Relaxed structures from a DFT study of Ca on Hf's site in HfZrO4 (Cmmm)

They can include metastable forms and reference structures, such as a clean host or a free molecule. Learned potentials proposed many of the starting structures, and made any amorphous part.

A periodic cell (CaHf11O48Zr12, charge -2), relaxed in r2SCAN with forces of up to 0.14 eV/Å left:
72
Lattice="6.855 -6.8707 0 -6.855 -6.8707 0 0 0 -9.7154" pbc="T T T"
Zr -0.002 -10.331 -8.087
O -3.421 -8.993 -8.094
O 3.421 -8.993 -8.095
O -0.005 -8.187 -8.094
Zr -3.438 -6.874 -8.11
Zr 3.42 -6.874 -8.109
O 0 -5.553 -8.093
O -3.432 -4.753 -8.095
O 3.414 -4.753 -8.095
Zr -0.003 -3.407 -8.087
O 0.009 -12.326 -7.903
O -0.008 -1.415 -7.906
O -1.362 -10.252 -6.463
O 1.357 -10.243 -6.461
O -4.758 -6.877 -6.471
O -2.074 -6.87 -6.463
Hf -0.006 -6.871 -6.48
O 2.066 -6.874 -6.461
O 4.749 -6.868 -6.475
Hf 6.851 -6.871 -6.481
O -1.362 -3.498 -6.463
O 1.356 -3.492 -6.462
Hf -3.431 -3.438 -6.476
Hf 3.425 -3.438 -6.476
O -0.002 -12.394 -4.86
Zr -0.005 -10.31 -4.86
O -3.459 -8.987 -4.859
O 3.459 -8.987 -4.859
O -0.007 -8.19 -4.859
Zr -3.423 -6.875 -4.861
Zr 3.421 -6.874 -4.86
O -0.003 -5.551 -4.859
O -3.464 -4.759 -4.859
O 3.454 -4.76 -4.86
Zr -0.004 -3.431 -4.859
O -0.006 -1.349 -4.86
O -1.362 -10.25 -3.256
O 1.356 -10.244 -3.257
O -2.075 -6.87 -3.256
O 2.067 -6.874 -3.257
O -1.363 -3.497 -3.255
O 1.355 -3.492 -3.255
Hf 3.423 -10.309 -3.242
O -4.756 -6.875 -3.246
Hf -0.004 -6.872 -3.238
O 4.75 -6.869 -3.246
Hf 6.853 -6.872 -3.238
Hf 3.425 -3.438 -3.244
O 0.002 -12.325 -1.815
O -0.008 -1.414 -1.813
Zr -0.004 -10.33 -1.631
O -3.42 -8.993 -1.625
O 3.422 -8.993 -1.624
O -0.008 -8.187 -1.625
Zr -3.431 -6.874 -1.608
Zr 3.425 -6.874 -1.609
O -0.002 -5.553 -1.626
O -3.43 -4.754 -1.623
O 3.417 -4.753 -1.623
Zr -0.004 -3.407 -1.631
O -1.351 -10.322 -0.001
O 1.346 -10.312 -0.002
O -4.635 -6.887 -0.003
O -2.054 -6.865 -0.001
Hf -0.005 -6.868 -0.002
O 2.045 -6.875 -0.002
O 4.624 -6.869 0
Ca 6.849 -6.866 -0.001
Hf -3.43 -3.437 -0.002
O -1.353 -3.43 -0.001
O 1.347 -3.425 -0.002
Hf 3.425 -3.437 -0.001

A periodic cell (CaHf11O48Zr12), relaxed in r2SCAN with forces of up to 0.15 eV/Å left:
72
Lattice="6.855 -6.8707 0 -6.855 -6.8707 0 0 0 -9.7154" pbc="T T T"
O -1.328 -10.36 -9.688
O -2.208 -6.875 -9.712
O 4.558 -6.81 -9.71
Hf -3.398 -3.406 -9.705
O -5.214 -6.213 -8.898
O 0.511 -12.483 -8.148
Zr 0.071 -10.227 -8.118
O 3.402 -8.952 -8.089
O -3.454 -8.931 -8.119
O -0.023 -8.204 -8.1
Zr 3.336 -6.84 -8.121
O -0.063 -5.596 -8.113
O -3.27 -4.691 -8.069
O 3.371 -4.726 -8.106
Zr 0.007 -3.471 -8.086
Zr -3.399 -6.806 -8.011
O -0.048 -1.476 -7.891
O -1.321 -10.403 -6.562
Hf -3.427 -10.289 -6.492
O 1.368 -10.269 -6.473
Hf 0.007 -6.858 -6.461
O -2.101 -6.836 -6.454
O 4.78 -6.791 -6.542
O 1.367 -3.524 -6.463
Hf -3.394 -3.401 -6.466
O -4.772 -6.918 -6.41
O 2.054 -6.863 -6.437
O -1.337 -3.501 -6.441
Hf -0.004 -0.125 -6.449
O 0.008 -12.435 -4.9
Zr -0.007 -10.355 -4.877
O -3.409 -8.97 -4.872
O -0.047 -8.227 -4.896
Zr -3.482 -6.846 -4.88
Zr 3.484 -6.838 -4.879
O -3.464 -4.743 -4.856
O 3.471 -4.734 -4.867
Zr 0 -3.488 -4.852
O 0.006 -1.368 -4.876
O 3.491 -8.952 -4.848
O -0.012 -5.595 -4.849
Hf -3.425 -10.288 -3.254
O -1.352 -10.288 -3.253
O 1.349 -10.266 -3.27
Hf 0.067 -6.952 -3.258
O -2.049 -6.875 -3.288
O 2.082 -6.878 -3.292
O -1.361 -3.53 -3.256
O 1.374 -3.543 -3.275
Hf 0.003 -13.731 -3.238
Hf 3.43 -10.277 -3.243
O -4.732 -6.85 -3.218
O 4.765 -6.845 -3.237
O 0.054 -1.478 -1.913
O 0.021 -12.398 -1.756
Zr -3.259 -6.839 -1.777
Zr 0.025 -3.472 -1.651
Zr 0.008 -10.4 -1.635
O 3.442 -8.969 -1.629
O -3.476 -8.924 -1.597
O -0.074 -8.219 -1.624
Zr 3.396 -6.844 -1.626
O -0.065 -5.609 -1.647
O -3.452 -4.768 -1.595
O 3.42 -4.722 -1.631
Ca -0.166 -0.282 -0.08
Hf -3.418 -10.294 -0.001
O 1.372 -10.262 -0.022
Hf -0.055 -6.886 -0.032
O 1.976 -6.867 -0.03
O -1.324 -3.377 -0.031
O 1.348 -3.437 -0.005

A periodic cell (CaHf11O48Zr12, charge +2), relaxed in r2SCAN with forces of up to 0.14 eV/Å left:
72
Lattice="6.855 -6.8707 0 -6.855 -6.8707 0 0 0 -9.7154" pbc="T T T"
O -1.334 -10.374 -9.683
O 1.333 -10.372 -9.685
Hf 3.426 -10.303 -9.711
O -2.041 -6.867 -9.682
O 2.041 -6.866 -9.683
O -1.335 -3.364 -9.688
O 1.333 -3.368 -9.69
Hf 3.427 -3.437 -9.711
Zr 0 -10.124 -8.101
O -3.382 -8.985 -8.089
O 3.382 -8.984 -8.087
O 0 -8.175 -8.096
Zr -3.457 -6.871 -8.096
Zr 3.457 -6.871 -8.101
O -0.001 -5.543 -8.097
O -3.385 -4.756 -8.09
O 3.387 -4.757 -8.089
Zr 0 -3.587 -8.101
O 0.006 -13.038 -8.026
O 0.014 -0.788 -8.014
O -1.332 -10.371 -6.514
O 1.332 -10.371 -6.516
O -2.06 -6.867 -6.469
O 2.061 -6.866 -6.469
Hf -3.428 -3.437 -6.48
O -1.334 -3.373 -6.511
O 1.334 -3.374 -6.514
Hf 3.428 -3.435 -6.48
O -4.783 -6.867 -6.409
Hf -0.001 -6.859 -6.442
O 4.783 -6.871 -6.414
Hf 6.853 -6.869 -6.131
Zr 0.001 -10.261 -4.851
O -3.427 -8.985 -4.866
O 3.422 -8.984 -4.866
O 0.003 -8.186 -4.883
O 0.002 -5.553 -4.872
O -3.429 -4.756 -4.864
O 3.426 -4.757 -4.864
O 0 -12.347 -4.767
Zr -3.387 -6.871 -4.839
Zr 3.385 -6.87 -4.84
Zr 0.001 -3.477 -4.849
O 0.001 -1.394 -4.77
O -1.354 -10.223 -3.262
O 1.354 -10.228 -3.261
O -1.357 -3.518 -3.264
O 1.357 -3.515 -3.263
Hf -3.426 -10.304 -3.239
Hf -6.853 -6.868 -3.191
O -4.751 -6.869 -3.229
O -2.05 -6.873 -3.246
Hf 0 -6.879 -3.236
O 2.051 -6.873 -3.243
O 4.753 -6.87 -3.235
Hf -3.427 -3.435 -3.239
O 0 -12.269 -1.884
O 0.001 -1.484 -1.904
Zr -0.002 -10.298 -1.633
O -3.4 -8.99 -1.615
O 3.403 -8.992 -1.617
O -0.001 -8.18 -1.616
Zr -3.395 -6.87 -1.593
Zr 3.4 -6.87 -1.595
O -0.001 -5.563 -1.627
O -3.403 -4.75 -1.615
O 3.407 -4.748 -1.617
Zr -0.002 -3.451 -1.636
Ca 0 -0.022 -0.308
Hf 0.001 -6.862 -0.055
O -4.641 -6.874 -0.008
O 4.643 -6.876 -0.012

A periodic cell (CaHf11O48Zr12, charge +2, atomic moments summing to 1.7 μB), relaxed in r2SCAN with forces of up to 0.90 eV/Å left:
72
Lattice="6.855 -6.8707 0 -6.855 -6.8707 0 0 0 -9.7154" pbc="T T T"
O -1.333 -10.368 -9.679
O 1.33 -10.377 -9.684
Hf -3.429 -10.295 -9.709
O -2.037 -6.868 -9.689
O 2.044 -6.867 -9.695
O 4.655 -6.876 -9.71
Hf -3.429 -3.441 -9.709
O -1.333 -3.366 -9.683
O 1.329 -3.358 -9.688
Zr 0.001 -10.106 -8.1
O -3.378 -8.982 -8.083
O 3.376 -8.981 -8.092
O 0.002 -8.166 -8.094
Zr -3.434 -6.869 -8.108
Zr 3.428 -6.869 -8.096
O 0.001 -5.565 -8.098
O -3.378 -4.757 -8.086
O 3.379 -4.758 -8.095
Zr 0.001 -3.622 -8.101
O 0.018 -13.041 -8.03
O 0.025 -0.762 -8.014
O -1.327 -10.382 -6.516
O 1.332 -10.372 -6.518
Hf 3.43 -10.3 -6.483
O -2.063 -6.868 -6.46
O 2.057 -6.867 -6.464
O -1.328 -3.363 -6.515
O 1.333 -3.374 -6.517
Hf 3.43 -3.442 -6.484
O -4.805 -6.865 -6.425
Hf -0.002 -6.862 -6.435
O 4.786 -6.867 -6.43
Hf 6.828 -6.864 -6.099
Zr 0.005 -10.257 -4.851
O -3.437 -8.982 -4.87
O 3.429 -8.984 -4.866
O 0.002 -8.186 -4.878
O 0.002 -5.552 -4.87
O -3.438 -4.758 -4.868
O 3.431 -4.756 -4.865
Zr 0.006 -3.479 -4.851
O 0.003 -12.346 -4.756
Zr -3.391 -6.87 -4.835
Zr 3.383 -6.87 -4.839
O 0.002 -1.389 -4.763
O -1.354 -10.223 -3.266
O 1.353 -10.224 -3.257
O -1.357 -3.522 -3.269
O 1.356 -3.522 -3.26
Hf 0.003 -13.737 -3.179
Hf 3.426 -10.304 -3.24
O -4.752 -6.868 -3.228
O -2.053 -6.873 -3.249
Hf 0 -6.877 -3.236
O 2.055 -6.873 -3.24
O 4.754 -6.868 -3.239
Hf 3.428 -3.435 -3.24
O -0.009 -12.269 -1.877
O -0.009 -1.491 -1.91
Zr -0.006 -10.297 -1.631
O -3.405 -8.991 -1.619
O 3.415 -8.987 -1.613
O -0.001 -8.182 -1.622
Zr -3.398 -6.869 -1.593
Zr 3.409 -6.868 -1.601
O -0.001 -5.566 -1.628
O 3.417 -4.751 -1.612
O -3.405 -4.747 -1.617
Zr -0.006 -3.458 -1.635
Ca 0.014 -0.033 -0.33
Hf 0 -6.87 -0.062
O -4.638 -6.873 -0.002

A periodic cell (CaHf11O48Zr12, charge +1, atomic moments summing to 0.9 μB), relaxed in r2SCAN with forces of up to 0.68 eV/Å left:
72
Lattice="6.855 -6.8707 0 -6.855 -6.8707 0 0 0 -9.7154" pbc="T T T"
O -1.349 -10.37 -9.693
O -2.196 -6.875 -9.696
O 4.588 -6.833 -9.714
O -5.192 -5.969 -8.837
O 0.549 -12.433 -8.082
Zr 0.008 -10.14 -8.127
O -3.469 -8.955 -8.128
O 3.398 -8.975 -8.094
O -0.05 -8.157 -8.1
Zr 3.361 -6.854 -8.128
O -0.051 -5.576 -8.11
O -3.326 -4.75 -8.095
O 3.371 -4.744 -8.108
Zr -0.003 -3.451 -8.095
Zr -3.311 -6.893 -7.959
O 0.031 -1.436 -7.923
O -1.346 -10.386 -6.555
O 1.349 -10.296 -6.515
Hf 3.425 -10.261 -6.458
Hf 0.048 -6.834 -6.453
O 4.805 -6.815 -6.542
O -1.368 -3.5 -6.47
O 1.345 -3.528 -6.463
Hf 3.401 -3.449 -6.482
O -4.753 -6.944 -6.441
O -2.072 -6.854 -6.425
O 2.082 -6.867 -6.447
Hf 0.007 -0.166 -6.4
O 0.041 -12.447 -4.9
Zr -0.025 -10.359 -4.882
O -3.431 -8.98 -4.878
O 3.468 -8.967 -4.857
O -0.007 -8.233 -4.913
Zr -3.508 -6.858 -4.865
Zr 3.498 -6.846 -4.874
O -3.483 -4.755 -4.87
O 3.46 -4.748 -4.865
Zr -0.019 -3.507 -4.851
O 0 -5.595 -4.84
O 0.016 -1.383 -4.848
O -1.361 -10.289 -3.266
O 1.331 -10.265 -3.273
Hf 3.408 -10.301 -3.252
Hf 0.084 -6.972 -3.264
O -2.033 -6.893 -3.324
O 2.099 -6.889 -3.289
O -1.381 -3.529 -3.264
O 1.353 -3.536 -3.274
Hf 3.41 -3.418 -3.258
Hf -6.838 -6.854 -3.218
O -4.711 -6.862 -3.19
O 4.782 -6.848 -3.241
O 0.046 -1.465 -1.884
Zr -3.197 -6.855 -1.778
O 0.038 -12.39 -1.742
O -0.077 -5.604 -1.667
Zr -0.006 -3.464 -1.657
Zr -0.006 -10.385 -1.64
O 3.431 -8.98 -1.644
O -3.472 -8.931 -1.595
O -0.086 -8.21 -1.617
Zr 3.417 -6.847 -1.631
O -3.466 -4.783 -1.594
O 3.416 -4.733 -1.643
Ca -0.144 -0.24 -0.083
Hf 3.427 -10.253 -0.025
O 1.344 -10.231 -0.013
O 1.994 -6.87 -0.033
Hf -0.032 -6.842 -0.043
O 1.331 -3.454 -0.019
Hf 3.411 -3.454 -0.014
O -1.351 -3.391 -0.017

A periodic cell (CaHf23O96Zr24, charge -2), relaxed in r2SCAN:
144
Lattice="-13.71 0 0 -6.855 -6.8707 9.7154 -6.855 6.8707 9.7154" pbc="T T T"
O -11.488 -0.001 0
Hf -6.855 0.001 0
O -4.808 0.001 0
Zr -10.287 0.001 1.605
Zr -3.424 0.001 1.605
Hf -13.71 0.001 3.244
Hf -6.855 0.001 3.248
O -15.809 0.002 3.253
O -11.611 0 3.254
O -8.925 0.001 3.258
O -4.785 0.001 3.258
Zr -10.28 0.001 4.848
Zr -3.429 0.001 4.848
Zr -13.71 -3.435 4.858
Zr -6.855 -3.434 4.858
O -17.122 -2.112 4.852
O -10.297 -2.113 4.852
O -13.71 -1.336 4.91
O -6.855 -1.32 4.855
O -13.71 1.337 4.911
O -6.855 1.322 4.855
O -17.122 2.114 4.852
O -10.298 2.114 4.852
Zr -6.855 3.436 4.858
Hf -17.142 -3.428 6.476
O -15.058 -3.442 6.484
O -12.361 -3.442 6.484
Hf -10.278 -3.429 6.476
O -8.211 -3.381 6.455
O -5.498 -3.38 6.455
O -15.795 0.001 6.487
Hf -13.71 0.001 6.482
O -11.625 0.001 6.486
O -8.937 0.001 6.481
Hf -6.855 0.001 6.49
O -4.773 0.001 6.48
Hf -17.142 3.43 6.476
O -15.058 3.443 6.484
O -12.361 3.443 6.484
Hf -10.278 3.43 6.476
O -8.211 3.382 6.455
O -5.498 3.383 6.455
O -6.854 -5.46 7.888
O -6.856 5.462 7.889
O -13.71 -5.545 8.093
O -17.133 -4.75 8.086
O -10.288 -4.75 8.085
Zr -6.855 -3.465 8.088
Zr -13.71 -3.441 8.095
O -17.136 -2.111 8.104
O -10.284 -2.111 8.105
O -13.71 -1.328 8.109
O -6.855 -1.314 8.096
Zr -17.141 0.001 8.094
Zr -10.28 0.001 8.094
O -13.71 1.329 8.109
O -6.855 1.316 8.096
O -17.136 2.113 8.105
O -10.284 2.113 8.104
Zr -13.71 3.443 8.095
Zr -6.855 3.468 8.088
O -17.132 4.751 8.085
O -10.287 4.751 8.086
O -13.71 5.547 8.093
O -15.757 -6.869 9.716
O -9.077 -6.869 9.716
Ca -6.855 -6.869 9.715
O -19.218 -3.455 9.715
O -8.202 -3.457 9.715
Hf -17.144 -3.447 9.716
O -15.058 -3.444 9.715
O -12.362 -3.444 9.716
Hf -10.276 -3.448 9.716
O -18.48 0.001 9.715
O -15.792 0.001 9.715
Hf -13.71 0.001 9.715
O -11.628 0.001 9.716
O -8.939 0.001 9.715
Hf -6.855 0.002 9.716
Hf -17.144 3.449 9.715
O -15.058 3.446 9.715
O -12.362 3.446 9.716
Hf -10.276 3.449 9.715
O -19.218 3.458 9.716
O -8.202 3.457 9.715
O -13.709 -5.545 11.338
O -17.133 -4.75 11.345
O -10.288 -4.75 11.346
Zr -20.565 -3.464 11.343
Zr -13.71 -3.441 11.336
O -17.136 -2.111 11.326
O -10.284 -2.111 11.326
O -20.565 -1.314 11.335
O -13.71 -1.328 11.322
Zr -17.14 0.001 11.337
Zr -10.279 0.001 11.337
O -20.565 1.316 11.335
O -13.71 1.329 11.322
O -17.136 2.113 11.326
O -10.284 2.113 11.326
Zr -13.71 3.443 11.336
Zr -20.565 3.468 11.343
O -17.132 4.751 11.345
O -10.288 4.751 11.345
O -13.71 5.547 11.338
O -20.563 -5.459 11.543
O -20.566 5.462 11.542
O -15.058 -3.442 12.947
O -12.361 -3.442 12.947
Hf -20.565 0.001 12.941
O -15.794 0.001 12.944
Hf -13.71 0.001 12.949
O -11.625 0.001 12.944
O -15.058 3.443 12.947
O -12.361 3.443 12.947
O -21.921 -3.381 12.976
O -19.208 -3.38 12.976
Hf -17.142 -3.428 12.955
Hf -10.278 -3.429 12.955
O -22.647 0.001 12.95
O -18.483 0.001 12.95
O -21.921 3.383 12.976
O -19.208 3.383 12.976
Hf -17.142 3.43 12.955
Hf -10.278 3.43 12.955
O -13.71 -1.336 14.52
O -13.71 1.337 14.52
Zr -20.565 -3.434 14.573
O -17.122 -2.112 14.579
O -10.297 -2.112 14.579
O -20.565 -1.32 14.576
Zr -23.99 0.001 14.583
Zr -17.139 0.001 14.583
O -20.565 1.322 14.576
O -17.122 2.114 14.578
O -10.297 2.114 14.579
O -22.635 0.001 16.173
Hf -20.565 0.001 16.183
O -18.495 0.001 16.173
O -15.809 0.002 16.177
Hf -13.71 0.001 16.187
O -11.611 0.001 16.177
Zr -23.996 0.001 17.826
Zr -17.133 0.001 17.826

A periodic cell (CaHf23O96Zr24), relaxed in r2SCAN with forces of up to 0.12 eV/Å left:
144
Lattice="-13.71 0 0 -6.855 -6.8707 9.7154 -6.855 6.8707 9.7154" pbc="T T T"
O -9.089 -0.006 0.008
Zr -3.504 -0.01 1.606
Zr -10.258 0.054 1.754
O -15.775 0.064 3.202
Hf -13.694 -0.132 3.309
O -8.944 0.018 3.296
Hf -6.846 -0.008 3.261
O -4.793 -0.014 3.283
O -11.614 -0.05 3.366
Zr -17.101 -0.002 4.848
O -17.099 -2.12 4.851
O -10.276 -2.114 4.875
O -13.72 -1.369 4.914
O -6.873 -1.344 4.85
Zr -10.276 0.007 4.928
O -13.703 1.292 4.896
O -6.862 1.295 4.863
O -17.105 2.106 4.867
O -10.288 2.12 4.862
Zr -13.702 3.383 4.855
Zr -6.838 3.418 4.862
O -5.482 3.334 6.449
O -15.06 -3.476 6.492
O -12.359 -3.472 6.482
Hf -17.144 -3.424 6.477
Hf -10.27 -3.44 6.48
O -8.2 -3.444 6.474
O -5.499 -3.416 6.455
O -15.783 -0.005 6.488
Hf -13.707 -0.007 6.514
O -11.626 -0.009 6.52
O -8.919 -0.014 6.52
Hf -6.835 -0.049 6.483
O -4.752 -0.017 6.465
Hf -17.141 3.426 6.473
O -15.056 3.432 6.479
O -12.365 3.428 6.481
Hf -10.267 3.425 6.488
O -8.203 3.353 6.456
O -6.794 5.393 7.807
O -6.812 -5.547 7.953
O -13.784 -5.583 8.086
O -17.162 -4.784 8.109
O -10.298 -4.764 8.089
Zr -13.693 -3.457 8.099
Zr -6.84 -3.546 8.09
O -17.113 -2.121 8.104
O -10.263 -2.128 8.114
O -6.843 -1.362 8.097
O -13.709 -1.345 8.108
Zr -17.133 -0.002 8.094
Zr -10.269 -0.012 8.117
O -13.715 1.314 8.114
O -6.833 1.274 8.095
O -17.129 2.126 8.107
O -10.276 2.105 8.117
Zr -13.71 3.42 8.098
Zr -6.845 3.397 8.075
O -17.195 4.804 8.108
O -10.291 4.754 8.094
O -13.785 5.535 8.098
Ca -7.011 6.578 9.65
O -9.14 -6.844 9.732
O -12.349 -3.468 9.717
Hf -10.259 -3.465 9.719
O -19.184 -3.429 9.709
Hf -17.106 -3.438 9.738
O -15.036 -3.442 9.709
O -18.475 -0.004 9.71
O -15.792 -0.001 9.718
Hf -13.713 -0.019 9.725
O -11.625 -0.017 9.721
O -8.916 -0.024 9.716
Hf -6.836 -0.033 9.682
O -12.367 3.449 9.716
Hf -10.28 3.443 9.719
O -19.228 3.453 9.722
Hf -17.147 3.454 9.724
O -15.068 3.45 9.714
O -8.193 3.482 9.705
Hf -13.782 6.857 9.726
O -11.741 6.852 9.707
O -8.168 -3.532 9.754
O -18.932 -6.219 10.571
O -20.065 -5.63 11.321
O -13.763 -5.567 11.338
O -10.33 -4.773 11.338
Zr -13.694 -3.452 11.34
Zr -20.485 -3.375 11.322
O -17.144 -2.094 11.332
O -10.245 -2.132 11.335
O -20.538 -1.351 11.338
O -13.708 -1.344 11.321
Zr -17.146 0.017 11.331
Zr -10.258 -0.014 11.303
O -20.565 1.269 11.325
O -13.72 1.317 11.318
O -17.141 2.134 11.332
O -10.271 2.1 11.321
Zr -13.716 3.425 11.337
O -17.193 4.802 11.329
O -13.769 5.544 11.341
O -16.979 -4.704 11.393
Zr -20.572 3.39 11.352
O -10.293 4.746 11.356
O -20.605 5.391 11.583
O -21.868 -3.567 12.896
O -12.34 -3.48 12.945
Hf -10.262 -3.467 12.945
O -22.644 -0.015 12.943
O -15.795 -0.006 12.941
Hf -13.727 -0.02 12.939
O -11.633 -0.009 12.9
O -15.069 3.44 12.944
O -12.367 3.432 12.947
O -19.189 -3.416 12.975
Hf -17.1 -3.397 12.978
O -15.027 -3.412 12.964
Hf -20.555 -0.006 12.959
O -18.48 -0.007 12.96
O -21.925 3.327 12.988
O -19.217 3.357 12.988
Hf -10.282 3.411 12.955
Hf -17.152 3.454 12.963
O -13.68 -1.348 14.515
Zr -10.344 -0.01 14.49
O -13.7 1.316 14.514
O -17.107 -2.099 14.606
O -10.269 -2.124 14.555
O -20.579 -1.36 14.559
Zr -17.107 0.009 14.576
O -20.56 1.28 14.584
O -17.121 2.115 14.569
O -10.306 2.095 14.582
Zr -20.574 3.376 14.586
Zr -13.719 3.416 14.57
O -22.619 -0.014 16.109
Hf -20.508 -0.049 16.18
O -18.495 -0.01 16.167
O -15.803 0.005 16.201
Hf -13.708 -0.007 16.171
O -11.585 0 16.175
Zr -23.829 0.019 17.627
Zr -17.17 0 17.826

A periodic cell (CaHf11O48Zr12), relaxed in HSE06 with forces of up to 0.44 eV/Å left:
72
Lattice="6.855 -6.8707 0 -6.855 -6.8707 0 0 0 -9.7154" pbc="T T T"
O -1.316 -10.362 -9.688
O -2.234 -6.873 -9.713
O 4.561 -6.816 -9.708
Hf -3.401 -3.413 -9.707
O -5.233 -6.217 -8.908
O 0.511 -12.494 -8.161
Zr 0.072 -10.224 -8.121
O -3.46 -8.923 -8.116
O 3.4 -8.948 -8.094
O -0.027 -8.212 -8.101
Zr 3.344 -6.843 -8.123
O -0.06 -5.589 -8.115
O -3.275 -4.701 -8.066
O 3.374 -4.735 -8.108
Zr 0.007 -3.468 -8.089
Zr -3.404 -6.804 -8.008
O -0.049 -1.478 -7.909
O -1.31 -10.399 -6.562
Hf -3.429 -10.291 -6.492
O 1.355 -10.271 -6.478
Hf 3.46 -10.268 -6.467
Hf 0.013 -6.858 -6.462
O -2.112 -6.838 -6.458
O 4.769 -6.801 -6.539
O 1.354 -3.522 -6.464
Hf -0.006 -0.131 -6.451
O -4.76 -6.916 -6.41
O 2.071 -6.864 -6.44
O -1.326 -3.497 -6.442
O 0.01 -12.429 -4.9
Zr -0.005 -10.357 -4.88
O -3.411 -8.963 -4.87
O -0.042 -8.233 -4.895
Zr -3.479 -6.846 -4.881
Zr 3.485 -6.837 -4.878
O -0.01 -5.588 -4.851
O -3.461 -4.749 -4.858
O 3.469 -4.742 -4.867
Zr 0.001 -3.486 -4.853
O 0.008 -1.374 -4.874
O 3.49 -8.944 -4.848
Hf -3.425 -10.292 -3.253
O -1.339 -10.295 -3.256
O 1.337 -10.27 -3.271
Hf 0.077 -6.95 -3.257
O -2.057 -6.873 -3.285
O 2.098 -6.876 -3.286
O -1.347 -3.522 -3.257
O 1.361 -3.537 -3.271
Hf 0.002 -13.728 -3.231
Hf 3.431 -10.276 -3.244
O -4.716 -6.852 -3.221
O 4.754 -6.845 -3.236
O 0.052 -1.47 -1.88
Zr -3.255 -6.838 -1.782
O 0.018 -12.394 -1.741
Zr 0.006 -10.406 -1.637
O 3.445 -8.963 -1.626
O -3.475 -8.915 -1.602
O -0.072 -8.225 -1.626
Zr 3.403 -6.845 -1.62
O -0.063 -5.599 -1.645
O -3.453 -4.776 -1.603
O 3.42 -4.73 -1.628
Zr 0.022 -3.462 -1.649
Ca -0.179 -0.274 -0.07
Hf -3.417 -10.289 -0.001
O 1.359 -10.258 -0.023
Hf -0.056 -6.887 -0.034
O 1.988 -6.868 -0.028
O -1.317 -3.38 -0.029
O 1.338 -3.434 -0.006

A periodic cell (CaHf11O48Zr12, charge -2), relaxed in HSE06 with forces of up to 0.18 eV/Å left:
72
Lattice="6.855 -6.8707 0 -6.855 -6.8707 0 0 0 -9.7154" pbc="T T T"
Zr -0.002 -10.331 -8.09
O -3.424 -8.985 -8.095
O 3.422 -8.985 -8.095
O -0.006 -8.196 -8.094
Zr -3.436 -6.872 -8.119
Zr 3.423 -6.872 -8.119
O -0.001 -5.547 -8.093
O -3.432 -4.76 -8.095
O 3.417 -4.759 -8.096
Zr -0.003 -3.41 -8.088
O 0.004 -12.322 -7.921
O -0.007 -1.42 -7.922
O -1.35 -10.255 -6.463
Hf 3.423 -10.308 -6.476
O 1.343 -10.248 -6.462
O -4.744 -6.876 -6.476
O -2.089 -6.871 -6.464
Hf -0.004 -6.87 -6.483
O 2.082 -6.874 -6.464
O 4.737 -6.869 -6.478
Hf 6.851 -6.871 -6.49
O -1.351 -3.493 -6.463
O 1.343 -3.488 -6.462
Hf 3.424 -3.438 -6.477
O -0.003 -12.391 -4.859
Zr -0.002 -10.31 -4.858
O -3.459 -8.98 -4.859
O 3.458 -8.979 -4.859
O -0.007 -8.196 -4.859
Zr -3.426 -6.873 -4.858
Zr 3.421 -6.872 -4.859
O -0.003 -5.547 -4.859
O -3.464 -4.766 -4.86
O 3.455 -4.765 -4.859
Zr -0.005 -3.434 -4.859
O -0.006 -1.352 -4.859
O -1.351 -10.253 -3.256
O 1.344 -10.249 -3.255
O -2.087 -6.871 -3.254
O 2.082 -6.874 -3.254
O -1.351 -3.493 -3.256
O 1.344 -3.489 -3.256
O -4.745 -6.875 -3.241
Hf -0.002 -6.871 -3.236
O 4.738 -6.87 -3.241
Hf 6.852 -6.871 -3.227
Hf -3.431 -3.438 -3.244
Hf 3.424 -3.438 -3.241
O 0 -12.321 -1.798
O -0.007 -1.421 -1.796
Zr -0.003 -10.332 -1.63
O -3.423 -8.985 -1.623
O 3.423 -8.986 -1.623
O -0.007 -8.195 -1.625
Zr -3.432 -6.872 -1.602
Zr 3.426 -6.872 -1.601
O -0.002 -5.547 -1.625
O -3.431 -4.759 -1.622
O 3.419 -4.76 -1.623
Zr -0.003 -3.41 -1.631
O -1.342 -10.322 -0.001
O 1.335 -10.315 -0.002
O -4.637 -6.881 -0.002
O -2.064 -6.867 -0.002
Hf -0.005 -6.869 -0.001
O 2.054 -6.875 -0.003
O 4.629 -6.87 -0.001
Ca 6.85 -6.868 -0.002
Hf -3.43 -3.437 -0.001
O -1.341 -3.427 -0.002
O 1.334 -3.422 -0.002
Hf 3.423 -3.438 -0.002
